## ZnS in P63/mmc
MACE-MPA-0+D3(BJ) (machine-learned potential) results
mean atomic volume: 16.0 A^3/atom
expt.: ZnS (10-layer polytype, P63mc): volume = 19.76 Å³/atom (diffraction)

## C54-titanium disilicide, (001) plane strained biaxially by +3%
DFT-r2SCAN results
mean atomic volume: 14.7 A^3/atom
expt.: unstrained TiSi2 (Fddd): volume = 14.14 Å³/atom (diffraction)